Computed values

MACE-MPA-0 (machine-learned potential) gives ScZn<sub>5</sub> in P6/mmm a bulk modulus B of 80 GPa.
PET-OMat-S (machine-learned potential) gives Ti4SnSiN2 in P-6m2 (remark: without LO-TO splitting) a highest Γ-point phonon frequency of 558 cm⁻¹.
r²SCAN+D3(BJ) gives HgS in P6<sub>3</sub>/mmc a formation energy per atom of -0.03 eV per atom. In experiments on HgS (phase not stated), the formation enthalpy is -58.16 kJ/mol (298 K).
DFT (r2SCAN) predicts that La<sub>2</sub>Ni<sub>4</sub>ZnGa<sub>3</sub> in P-4m2 (-2.4% uniaxial strain parallel to [110]) has a mean transverse normal strain of 1.216 %.
rVV10 predicts that C<sub>4</sub>H<sub>8</sub>I<sub>4</sub>Sn in P-42<sub>1</sub>c ((110) plane strained biaxially by +1%) has an atomic volume of 18.6 A^3/atom. Experimentally, unstrained C4H8I4Sn (P-421c) has a volume of 19.25 Å³/atom (298 K, diffraction).
DFT-PBEsol predicts that cubic SnTiO<sub>3</sub> in Pm-3m (starting symmetry: Pmmm) (remark: without LO-TO splitting) has a highest Γ-point phonon frequency of 499 cm⁻¹. Experimentally, SnTiO3 (R-3) has a highest zone-centre phonon of 706 cm⁻¹ (powder, 300 K, Raman).
hybrid DFT (HSE06) gives Cu2GaAlS4 in Fmm2 an atomic volume of 18.7 A^3/atom.
TASK predicts that C7H5Br2NO2 in P-1 (at 1 GPa) has a calculated direct band gap of 3.230 eV.
DFT-PBEsol gives Li<sub>2</sub>SrPH in Cmcm an electron band mass of 0.77 mₑ.
hybrid DFT (HSE06) predicts that Pd<sub>2</sub>AuAgSn<sub>4</sub> in P-3m1 (+1% uniaxial strain parallel to [0001]) has a calculated energy band gap of 0.00 eV.
DFT-PBEsol predicts that LaY2RhPd2Sn3 in Amm2 has an electronic DOS in a window of about ±0.2 eV centered on the Fermi energy of 0.504 states/eV per atom.
MACE-MPA-0 (machine-learned potential) gives BeCdHgTe<sub>3</sub> in P3m1 an isotropic shear modulus μ (Hill approximation) of 13.90 GPa, a modulus of elasticity (Hill average) of 37.37 GPa, an elastic modulus C<sub>11</sub> of 60.46 GPa, an elastic modulus C<sub>12</sub> of 31.37 GPa, an elastic modulus C<sub>13</sub> of 25.09 GPa and an elastic modulus C<sub>33</sub> of 77.05 GPa.